1. monoclinic ScBaTlBr6 in No. 4: HSE theoretical VBM–CBM gap 4.19 eV
2. triclinic Be2LiCsCl6 in No. 1: r²SCAN+rVV10 theoretical VBM–CBM gap 6.70 eV
3. hexagonal ScTlSe2 in No. 194: HSE theoretical VBM–CBM gap 0.79 eV
4. orthorhombic PdK6Te2 in No. 71: HSE theoretical VBM–CBM gap 1.73 eV
5. orthorhombic Cd2PI in No. 33: HSE theoretical VBM–CBM gap 2.05 eV
6. tetragonal AlCsGeSe4 in No. 82: HSE theoretical VBM–CBM gap 3.15 eV
7. cinnabar HgTe in P3121: HSE theoretical VBM–CBM gap 0.96 eV; vs measured: HgTe (F-43m): band gap = 0 eV (a semimetal, at an unstated temperature)
8. tetragonal Tl2CdLi2Na in No. 123: r²SCAN theoretical VBM–CBM gap 0.00 eV
9. triclinic MoO3·H2O: HSE theoretical VBM–CBM gap 4.67 eV
10. orthorhombic PbRb2O3 in No. 36: HSE theoretical VBM–CBM gap 2.80 eV
11. PbSb2O6-type calcium metaantimonate: DD-RSH-CAM with spin-orbit coupling theoretical VBM–CBM gap 6.72 eV; vs measured: band gap = 3.6 eV (layered structure)
12. orthorhombic Zn2Rb6Te7 in No. 65: r²SCAN+rVV10 theoretical VBM–CBM gap 1.36 eV
13. tetragonal CuBaCl in No. 129: r²SCAN theoretical VBM–CBM gap 1.26 eV
14. Li2ZnMo2N4 in P3m1: HSE theoretical VBM–CBM gap 0.21 eV
15. monoclinic MnNiLi3O5 in No. 13: r²SCAN+U theoretical VBM–CBM gap 0.76 eV
16. monoclinic Pb2PoO6Te in No. 4: HSE theoretical VBM–CBM gap 3.39 eV
17. K2Hg7 in P-3m1: r²SCAN theoretical VBM–CBM gap 0.00 eV
18. trigonal ZnP2S3 in No. 143: HSE theoretical VBM–CBM gap 3.29 eV
19. tetragonal SnCd2Se4 in No. 82: DD-RSH-CAM with spin-orbit coupling theoretical VBM–CBM gap 1.88 eV
20. monoclinic NiP8 in No. 12: HSE theoretical VBM–CBM gap 0.79 eV
21. monoclinic ordered HgI1.5Br0.5 in No. 8: G0W0 with spin-orbit coupling theoretical VBM–CBM gap 3.06 eV
22. rhombohedral HgBaO2 in No. 166: DD-r²SCANH with spin-orbit coupling theoretical VBM–CBM gap 5.16 eV
23. rhombohedral BaTeO3 (barium tellurite) in No. 160: HSE theoretical VBM–CBM gap 2.85 eV; vs measured: BaTeO3 (P21/m): band gap = 3.7 eV (powder, diffuse reflectance)
24. tetragonal CdZrSc in No. 107: r²SCAN theoretical VBM–CBM gap 0.00 eV
25. hexagonal CuSm3GeS7 in No. 173: HSE (remark: 4f levels left out) theoretical VBM–CBM gap 2.65 eV; vs measured: band gap = 2.29 eV (hexagonal, approximate)
26. Na2TlAgF6 in R3: HSE theoretical VBM–CBM gap 3.48 eV
27. orthorhombic SrTeO3 (strontium tellurite) in No. 40: DD-r²SCANH with spin-orbit coupling theoretical VBM–CBM gap 3.59 eV
28. hexagonal ScAgO2 in No. 194: HSE theoretical VBM–CBM gap 3.55 eV; vs measured: ScAgO2 (R-3m): optical gap = 3.8 eV (powder, diffuse reflectance)
29. cubic TcNaSiO6 in No. 216: HSE theoretical VBM–CBM gap 1.17 eV
30. orthorhombic NaOH·2H2O in No. 38: r²SCAN+rVV10 theoretical VBM–CBM gap 5.05 eV
31. O3-NaCrO2 in R-3m: r²SCAN+U theoretical VBM–CBM gap 3.39 eV
32. tetragonal AlGaHgSe4 in No. 82: r²SCAN+rVV10 theoretical VBM–CBM gap 1.52 eV